crystal; space group; case; theory; remark; volume [Å3/atom]; experiment
HfPdGa; P6̄m2, #187; -; PET-OMat-S (machine-learned potential); -; 17.2; HfPdGa (P-62c): volume 16.99 Å³/atom (293 K, diffraction)
HfZrN₂O; I4mm, #107; uniaxial [110] strain of +1%; r²SCAN; -; 17.6; -
K₂CaMgP₂; P4̄m2, #115; -; HSE; -; 28.0; -
PtTe₅; P2/m, #10; -; r2SCAN+SOC; -; 30.3; -
Ca₄CdTe₅; I4/mmm, #139; -; r²SCAN; -; 31.7; -
Ba2AlAsO6; Fm-3m; -; rSCAN; -; 11.8; -
Mn₂AlGe; I4mm, #107; uniaxial [110] strain of +2%; GGA-PBEsol; -; 13.3; -
Ga₃B₂P₃Sb₂; R3m, #160; +0.5% equibiaxial strain in (0001); PET-OMAD-S (machine-learned potential); -; 19.3; -
Sc₂PSe; C2/m, #12; -; PET-MAD-S 1.6 (machine-learned potential); -; 19.5; -
La₂NiSi₃; Pmm2, #25; -; MS-PBEl; -; 20.9; -
gallium; R3̄m, #166; at 3 GPa; MS-PBEl; -; 20.8; Ga (Cmcm) at ambient pressure: volume 18.68 Å³/atom (257 K, diffraction)
Sr3Bi2S4Te2; R-3m; -; r2SCAN+D3(BJ); -; 29.4; -
MgPbF6; Fm-3m; -; GGA-PBEsol; -; 16.6; MgPbF6 (R-3): volume 13.88 Å³/atom (diffraction)
Zn₂Al₃; R3̄m, #166; -; GGA-PBEsol; -; 15.5; -
Cs2B2ZrO6; R-3m; -; optB88-vdW; doubtful: it relaxed to a cell whose proportions differ from the given one's by over 8%; 15.4; -
AuSbSe₂; R3̄m, #166; -; vdW-DF-C09; -; 30.4; -